Simulation summary

With PET-MAD-S 1.6 (machine-learned potential), we obtain for rock-salt VC (Fm-3m) a cell volume per atom of 8.9 Å³ per atom. Measurements on it find a volume of 9.14 Å³/atom (diffraction).

With DFT-HSE06, we obtain for InGaS2Se (#8) a calculated lowest direct bandgap of 1.491 eV and an orientationally averaged effective hole mass (harmonic average) of 0.864 m0.

With DFT-PBEsol, we obtain for YScTl2Te4 (P2/m) a modulus of rigidity (Hill average) of 22.42 GPa, a Hill-averaged Young's modulus of 56.03 GPa, a ν (Hill average) of 0.250, a longitudinal sound velocity vl (polycrystalline) of 3.115 km s⁻¹, a polycrystalline transverse sound velocity of 1.799 km s⁻¹ and a Debye temperature from elastic constants of 188.2 K.

Calculations on Au5Li (#189) with DFT-PBEsol yield a formation energy per atom of -0.21 eV/atom.

Calculations on Fe-langasite Ba3Fe3Si2TaO14 (120-degree spin ordering) with DFT-PBEsol yield a magnetic moment per atom of 0.00 μB/atom.

Calculations on V2MoCoIr2Si3 (#38) with r2SCAN-L (remark: doubtful: it includes the strain energy of another functional's geometry) yield a formation energy per atom of -0.51 eV/atom.

With DFT-r2SCAN, we obtain for Mo2Al3 (I4/mmm) a bulk modulus B of 155 GPa.

With PET-OMAD-S (machine-learned potential), we obtain for Ti3NiS6 (R-3) a cell volume per atom of 16.0 Å³ per atom. Experiment gives it a volume of 16.95 Å³/atom (diffraction).